Calculated properties

In the lab, BeSO4 (I-4) at ambient pressure shows a volume of 11.59 Å³/atom (diffraction). Within PET-MAD-S 1.6 (machine-learned potential), beryllium sulfate (BeSO4) [I-4, #82] (at 3 GPa) is found to have an atomic volume of 10.7 Å³/atom.
Within CAM-B3LYP, LaO2 [Immm, #71] is found to have a calculated electronic band gap of 7.84 eV.
Al3VZr2 [R-3m, #166] was studied in DFT-HSE06, where its atomic volume equals 17.8 Å³/atom.
Within MS2, L12 Ir3V (at 9 GPa) is found to have a N(E) within ~0.2 eV of EF of 0.458 states/eV per atom and an average vF of 5.386 10⁵ m/s.
Within DFT-PBEsol, Cd4SSe2Te [P-4m2] is found to have an atomic volume of 28.5 Å³/atom.
Within DFT-PBEsol, Zn2CdBe2S5 [R3m, #160] is found to have a lowest ω_opt(Γ) (< 0 if imaginary) of 42.39 1/cm.
Within DFT-r2SCAN, Cd5SrSe6 [C2/m, #12] is found to have a maximum zone-centre vibrational frequency of the computational cell of 181.4 1/cm.
chalcopyrite CuBS2 (+0.75% biaxial strain in the (100) plane) was studied in DFT-PBEsol, where its atomic volume equals 13.9 Å³/atom.